DFT results

In5GaSe6 (space group Cm), ultrathin sheet, 1 layer by HSE06@PBE -> calculated band gap 2.4 eV
β-InSe (space group P63/mmc) by PBE+D3(BJ) -> calculated band gap 0.4 eV [measured: band gap 1.27 eV (300 K, optical absorption)]